Simulation summary

Task: estimate the r2SCAN result for Si₂CGe [Cm] (-0.75% biaxial strain in the (001) plane).
Answer: average volume per atom 15.0 Å³/atom

Q: What does r2SCAN+D3(BJ) give for TiSn₃SSe₇ [P3m1]?
A: The average volume per atom is 24.8 Å³/atom.

Task: estimate the r2SCAN+rVV10 result for Mn₃Sn [Fm-3m] (remark: not the ground state; doubtful).
Answer: average volume per atom 16.0 Å³/atom
As measured, Mn3Sn (P63/mmc) has a volume of 15.77 Å³/atom (diffraction).

Q: What does HSE06+D3 give for Al₆Se₅S [P3m1] (at 2 GPa)?
A: The average volume per atom is 23.0 Å³/atom.